Computed values

We ran SevenNet-0 (machine-learned potential) on Hf₂WSi₆ (#21) and found that its modulus of rigidity (Hill average) is 55.62 GPa, its E_Hill is 150.5 GPa, its VRH Poisson's ratio is 0.353, its longitudinal sound velocity v_l (polycrystalline) is 5.323 km s⁻¹, its polycrystalline shear wave velocity is 2.537 km s⁻¹ and its Debye temperature from elastic constants is 343.4 K.
When SrAl₂C₂ (#164) is calculated with PET-OMAD-S (machine-learned potential), the formation energy per atom is -0.1 eV per atom.
When NbOsAs (#216) is calculated with r²SCAN, the formation energy per atom is -0.4 eV per atom.
We ran MN15 on Ag₂ZnGeS₃Te (#8) (cell parameters taken from Ag₂ZnSnS₃Te) and found that its calculated min. direct gap is 2.575 eV.
When C40 vanadium disilicide (#180) (under +2.25% shear between [11-20] and [1-100]) is calculated with r²SCAN, the mean nearest-neighbour distance is 2.470 Å, the shortest V–neighbor distance in the first coordination shell is 2.487 Å and the longest V bond length in the first coordination shell is 2.680 Å.
We ran PET-OMat-S (machine-learned potential) on sodium hydrogen sulfide (NaHS) (#11) and found that its volume per atom is 18 Å³/atom.
When KFePb₂O₆ (#146) is calculated with r²SCAN (remark: not the ground state), the magnetic moment per atom is 0.3 μB per atom.
We ran HSE on MgHg₂SeTe₂ (#156) and found that its formation energy per atom is -0.5 eV per atom.
We ran HSE on wurtzite gallium phosphide (+3.6% biaxial strain parallel to (10-10), zero out-of-plane strain) and found that its calculated min. direct gap is 1.989 eV. In the lab, GaP (P63mc) shows a band gap of 2.19 eV (nanostructure, film, 10 K, photoluminescence excitation).
When MgHg₃Se₃Te (#156) is calculated with MACE-MPA-0 (machine-learned potential), the B_0 is 39 GPa.
We ran PET-OMAD-S (machine-learned potential) on Cd3Hg3Se2Te3S (Cm) and found that its polycrystalline shear wave velocity is 1.386 km s⁻¹ and its Debye temperature from elastic constants is 148.6 K.
We ran HSE on Mg₂Pd₃Ga (#164) (remark: doubtful: it includes the strain energy of another functional's geometry) and found that its formation energy per atom is -0.9 eV per atom.